Task: estimate the B3PW91 result for SrSe2 (C2/c) (cell parameters taken from SrS2).
Answer: calculated band gap 1.68 eV

Q: What does HSE06 give for MgSiO3 (magnesium metasilicate) (Cmcm) (cell parameters taken from MgGeO3)?
A: The calculated band gap is 5.53 eV.
When unstrained MgSiO3 (enstatite, Pbca) is measured, the band gap is 8.8 eV (300 K, normal-incidence specular reflectance).

Task: estimate the HSE06 result for Zr4AgZn3 (P4/mmm).
Answer: calculated band gap 0.00 eV

Task: estimate the GW (G0W0 from r²SCAN) result for Sr2GeO4 (P21/m) (at 4 GPa).
Answer: calculated band gap 6.27 eV

Q: What does GW (G0W0 from r²SCAN) give for CsIrS2 (R3m)?
A: The calculated band gap is 2.16 eV.

Task: estimate the PBE0 result for Fr2PBr5 (I4mm).
Answer: calculated band gap 4.04 eV

Q: What does HSE06 give for ScGaN2 (R-3m) (-1% uniaxial strain along [0001])?
A: The calculated band gap is 2.61 eV.

Task: estimate the DSH result for InGaSTe (Pm) (ε_biax = -1% in the (001) plane).
Answer: calculated band gap 1.30 eV

Q: What does GW (G0W0 from PBEsol) give for wurtzite gallium nitride (P63mc)?
A: The calculated band gap is 3.13 eV.
When it is measured, the band gap is 3.39 eV (2H, 300 K).

Q: What does WC give for Zn6TiO8 (Fm-3m) (+1.5% uniaxial deformation along [111], cell otherwise fixed)?
A: The calculated band gap is 1.53 eV.

Q: What does HSE03 give for ZrVSn (I4/mmm)?
A: The calculated band gap is 0.00 eV.

Task: estimate the PBEsol0 result for Cs2SrCd2S4 (C2/m) (cell parameters taken from Cs2SrZn2S4).
Answer: calculated band gap 3.64 eV

Task: estimate the SCAN+rVV10 result for L12 ScIr3 (Pm-3m).
Answer: calculated band gap 0.00 eV

Task: estimate the HSE06 result for Ta2Si (ditantalum silicide) (I4/mcm) (ε_biax = -1.2% in the (110) plane).
Answer: calculated band gap 0.00 eV
As measured, unstrained Ta2Si (I4/mcm) has a band gap of 0 eV (metallic, no gap).

Task: estimate the r²SCAN+rVV10 result for ordered Sn0.25Si0.75 (P-6m2) (uniaxial strain ε = +0.5% along [0001]).
Answer: calculated band gap 0.00 eV

Task: estimate the HSE06 result for BaSr2WO6 (C2/m).
Answer: calculated band gap 4.24 eV

Task: estimate the DD-RSH-CAM result for HfO2 (hafnium oxide) (Pbcn).
Answer: calculated band gap 7.62 eV
In the lab, HfO2 (P21/c) shows a band gap of 5.9 eV.

Q: What does HSE06 give for Sr2Au3Ge (R-3m) ((0001) plane strained biaxially by +1.5%, remaining dimensions unchanged)?
A: The calculated band gap is 0.00 eV.

Q: What does HISS+SOC give for CaAuPdGe2 (I-4m2)?
A: The calculated band gap is 0.00 eV.

Q: What does LDA give for Ru3Sb2 (P-3m1)?
A: The calculated band gap is 0.00 eV.

Task: estimate the mBJ result for PbSnSSe (R3m) (ε_biax = -2% in the (0001) plane) (remark: doubtful: so small a gap may close between the k-points).
Answer: calculated band gap 0.10 eV

Q: What does PBEsol+SOC give for K6B2AsP3 (P1)?
A: The calculated band gap is 1.54 eV.

Q: What does HSE06 give for dreyerite (bismuth vanadate)?
A: The calculated band gap is 3.76 eV.

Q: What does r2SCAN give for Zr2ZnAl (Cmmm)?
A: The calculated band gap is 0.00 eV.

Task: estimate the optB88-vdW result for Sr4CdHgAs4 (Cm) (ε_biax = +1% in the (001) plane).
Answer: calculated band gap 0.21 eV

Q: What does PBEsol give for CsRbLi2S2 (P4mm)?
A: The calculated band gap is 2.82 eV.

Q: What does LDA (VWN) give for BiAsSe3 (R3m)?
A: The calculated band gap is 0.36 eV.

Q: What does B3PW91 give for Cu2Al2SeS3 (C2)?
A: The calculated band gap is 3.17 eV.

Task: estimate the OFR2 result for ordered AlP0.75As0.25 (P-4m2) (uniaxial strain ε = +0.8% along [100]).
Answer: calculated band gap 1.48 eV

Q: What does mTASK give for Mn2CoAl (P4mm)?
A: The calculated band gap is 0.00 eV.

Task: estimate the HSE06 result for TiRhAl (P63/mmc).
Answer: calculated band gap 0.00 eV

Q: What does HSE06 give for SrSnF6 (R-3)?
A: The calculated band gap is 7.55 eV.